* TiTa2MoCo8 (space group P3m1, #156): DFT (PBEsol) formation energy -0.22 eV per atom
* orthorhombic osmium diboride (space group Pmmn, #59): DFT (PBEsol) (remark: doubtful: it includes the strain energy of another functional's geometry) formation energy -0.23 eV per atom
* PtMoSe2Te2 (space group P3m1, #156): r2SCAN+D3(BJ) formation energy -0.21 eV per atom
* SiSn (space group Amm2, #38): PET-OMat-S (machine-learned potential) formation energy 0.35 eV per atom
* ZnSn3O4 (space group P4mm, #99): rVV10 formation energy -1.35 eV per atom
* P2V2O7 (space group P21/c, #14): PBE+U formation energy -2.60 eV per atom
* Sr2HfSnO6 (space group P4/mmm): DFT (LDA) formation energy -3.20 eV per atom
* bismuth monotelluride (BiTe) (space group R-3m, #166): DFT (LDA) (remark: doubtful: it includes the strain energy of another functional's geometry) formation energy -0.10 eV per atom; vs expt.: BiTe (P-3m1): formation enthalpy = -34 kJ/mol (298 K, EMF of concentration cells)
* BiFeO3 (space group R3m): TPSS (remark: doubtful: it includes the strain energy of another functional's geometry) formation energy -1.16 eV per atom
* YInAlN3 (space group Imm2, #44): DFT (LDA) (remark: doubtful: it includes the strain energy of another functional's geometry) formation energy -1.10 eV per atom
* Eu2Fe17B3 (space group R-3m): PBE+U formation energy 0.05 eV per atom
* hexagonal vanadium disilicide: DFT (r2SCAN) formation energy -0.47 eV per atom; vs expt.: formation enthalpy = -30 kcal/mol, or -0.434 eV/atom (298 K)
* Cs2Ni2Si2O7 (space group P-31m): PBE+U formation energy -2.12 eV per atom
* ZnSn2GeO4 (space group Cm, #8): DFT (PBE) formation energy -1.20 eV per atom
* Cd2ZnF6 (space group P-3m1): WC formation energy -2.13 eV per atom
* Sn3C2Ge (space group I-4m2, #119): PET-OMat-S (machine-learned potential) formation energy 0.69 eV per atom
* Pt2WGa (space group Fm-3m, #225): SevenNet-0 (machine-learned potential) formation energy -0.23 eV per atom
* LaH2F (space group P6/mmm): WC formation energy -1.71 eV per atom
* Li2HOCl (space group Pnma, #62): DFT (PBEsol) formation energy -1.72 eV per atom
* HfTiN (space group Pmn21, #31): rSCAN (remark: doubtful: it includes the strain energy of another functional's geometry) formation energy -1.43 eV per atom
* LiNiAl2 (space group Fm-3m, #225): DFT (PBE) formation energy -0.46 eV per atom
* InGaSe2 (space group I222, #23): DFT (LDA) (remark: doubtful: it includes the strain energy of another functional's geometry) formation energy -0.36 eV per atom
* Fe7Co (space group C2/m, #12): MACE-MPA-0 (machine-learned potential) formation energy -0.01 eV per atom
* Cu2FeO3 (space group Pc): PBE+U formation energy -1.12 eV per atom
* In2AlSbAs2 (space group Imm2, #44): DFT (PBE) formation energy -0.22 eV per atom
* WSnS4, atomically thin sheet: DFT (PBE) formation energy -0.29 eV per atom
* Sr2ZrVO6 (space group P4/mmm, #123): WC (remark: doubtful: it includes the strain energy of another functional's geometry) formation energy -3.21 eV per atom
* HfTiNb2N4 (space group Pmm2, #25): DFT (PBEsol) formation energy -1.61 eV per atom
* Ni3In5Al (space group P3m1, #156): PW91 (remark: doubtful: it includes the strain energy of another functional's geometry) formation energy -0.15 eV per atom
* Hf3ZrSe8 (space group I-42m, #121): DFT (PBE) (remark: doubtful: it includes the strain energy of another functional's geometry) formation energy -1.08 eV per atom
* TiVO4 (space group I-4m2): PW91 (remark: doubtful: it includes the strain energy of another functional's geometry) formation energy -2.80 eV per atom
* Ba2ZrTiO6 (space group Fm-3m): DFT (PBE) formation energy -3.22 eV per atom